First-principles data

* monoclinic Ca₂CrSbO₆ (space group C2/m, monoclinic), ↑↑ spin arrangement: DFT (PBEsol) net spin moment 0.30 μB per atom [lab value: Ca2CrSbO6 (P21/c): saturation moment per atom 0.235 μB (polycrystal, 2 K, magnetization)]
* monoclinic Ni₃SbI₃ (space group Pm, monoclinic), in the unit cell of Zn₃SbI₃: DFT (r2SCAN) net spin moment 0.55 μB per atom
* triclinic TiAgF₆ (space group P1̄, triclinic): LDA+U net spin moment 0.12 μB per atom
* Ti3Cu4 (space group I4/mmm): DFT (LDA) net spin moment 0.04 μB per atom
* LiLa2FeO6 (space group R-3): MVS (remark: not the ground state) net spin moment 0.30 μB per atom
* trigonal Fe₂In₃ (space group P3̄m1, trigonal), biaxial ε∥ = -1%, (0001) plane: hybrid DFT (HSE06) net spin moment 1.01 μB per atom
* tetragonal FeCo₃Al₂ (space group P4/mmm, tetragonal), +1% uniaxial deformation along [001]: MGGAC net spin moment 0.89 μB per atom
* tetragonal FePd₃ (space group I4/mmm, tetragonal): DFT (PBEsol) net spin moment 1.00 μB per atom [lab value: FePd3 (Cu3Au type, Pm-3m): saturation moment per atom 1.1 μB (atomically ordered, low temperature)]